Computed values

DFT-HSE06 gives pyrite-type platinum pernitride (+0.5% uniaxial strain along [001]) a calculated min. direct gap of 2.862 eV, a ΔE vs. the undeformed cell of 0.585 meV/atom and a uniaxial stress (+ tensile, − compressive) of 4.087 GPa.
DFT-PBEsol predicts that β-berlinite (aluminium phosphate) (-1% biaxial strain in the (0001) plane) has a calculated min. direct gap of 5.509 eV.
HLE17 predicts that ordered Zr$_{0.5}$Ti$_{0.5}$S$_2$ (P2/m) (-1.5% biaxial strain in the (100) plane) has a calculated min. direct gap of 0.632 eV.
ωB97X gives Br$_4$I$_2$Sn$_3$ (P-3m1) (+1% biaxial strain in the (0001) plane) a calculated min. direct gap of 6.515 eV.
PBEsol+D3(BJ) gives Cs$_2$La$_2$Se$_3$Te (P3m1) a calculated min. direct gap of 1.861 eV.
DFT-r2SCAN predicts that MgPb$_3$S$_3$Se (R3m) has a calculated min. direct gap of 1.016 eV.
DFT-r2SCAN gives Al$_7$P$_6$Sb (Cm) (+1.5% uniaxial strain along [010]) a calculated min. direct gap of 0.974 eV.
r²SCANh gives RaPdCl6 (R-3m) a calculated min. direct gap of 1.675 eV.
SCAN+rVV10 gives alpha-calcium fluoride (+1.5% biaxial strain in the (110) plane) a calculated min. direct gap of 8.011 eV. Measurements on unstrained CaF2 (Fm-3m) find a smallest direct gap of 12.1 eV (far-UV reflectance).
DFT-HSE06 predicts that BaO$_6$SrVY (I-4) (on the lattice of BaSrYTaO6) has a calculated min. direct gap of 2.822 eV.
DD-r²SCANH gives orthorhombic beryllium silicon nitride (-0.5% biaxial strain in the (010) plane) a calculated min. direct gap of 7.624 eV.
GW (G0W0@HSE06) predicts that Cu$_2$GeS$_2$Te (Imm2) has a calculated min. direct gap of 1.113 eV.
B3LYP predicts that Cu$_2$Se$_3$Si (Cc) (+0.75% biaxial strain in the (010) plane) has a calculated min. direct gap of 1.670 eV.
MGGAC predicts that CO2 (P42/mnm) (at 1 GPa) has a calculated min. direct gap of 8.347 eV.
HSE06+D3(BJ) gives AlSnTe$_3$ (P-31m) (on the lattice of AlGeTe3) a calculated min. direct gap of 1.077 eV.
r²SCANh predicts that tellurantimony (antimony(III) telluride) (+3.38% shear strain between [1-100] and [0001]) has a calculated min. direct gap of 0.489 eV.
DFT-PBEsol gives CdS (cadmium sulphide) (P6$_3$mc) a calculated min. direct gap of 1.032 eV. Experiment gives CdS (zincblende, F-43m) a band gap of 2.4 eV (300 K, direct).
HISS gives Na$_2$Sb$_2$Th (P-3m1) a calculated min. direct gap of 1.728 eV and a m$_h$* (harmonic average over directions) of 0.309 m_e.
evGW0@r²SCAN predicts that BaO$_{12}$Sn$_4$SrTi$_2$ (I4mm) (+1% biaxial strain in the (001) plane) has a calculated min. direct gap of 3.741 eV.
evGW@r²SCAN gives AsB$_3$P$_2$ (Pmm2) (at 16 GPa) a calculated min. direct gap of 1.880 eV.
WC gives BiSTeTl (R3m) (on the lattice of KBiSTe) a calculated min. direct gap of 0.455 eV.
DFT-HSE06 gives CdF$_3$Na (Pm-3m) a calculated min. direct gap of 6.471 eV and a median of the optical transition energies of 14.17 eV.
SCAN0 predicts that CdSnO3 (R-3) (at 10 GPa) has a calculated min. direct gap of 4.248 eV. Measurements on CdSnO3 (ilmenite, R-3) at ambient pressure find a band gap of 3.07 eV.
DFT-PBEsol gives CdCN2 (R-3m) (-1.6% biaxial strain in the (0001) plane) a calculated min. direct gap of 2.444 eV.